DFT results

Compound, Symmetry, Theory, Atomic volume [Å^3/atom], expt.
DySbO3, "Pnma, No. 62", r²SCAN, 14.7, -
Ta8W7Au6, "I4/mmm, No. 139", r²SCAN, 16.9, -
monoclinic silver orthovanadate, -, r²SCAN, 14.4, "volume 14.58 Å³/atom (100 K, diffraction)"
CuP2, P21/c, r2SCAN+rVV10, 15.8, volume 16.14 Å³/atom (diffraction)
Ge2SeS2, P21/c, r²SCAN, 27.1, -
TiVC2, "P63/mmc, No. 194", r²SCAN, 9.5, -
Pt2SnSb, P-6m2, r²SCAN, 20.5, -
HfZnGe, I4/mmm, r²SCAN, 16.9, -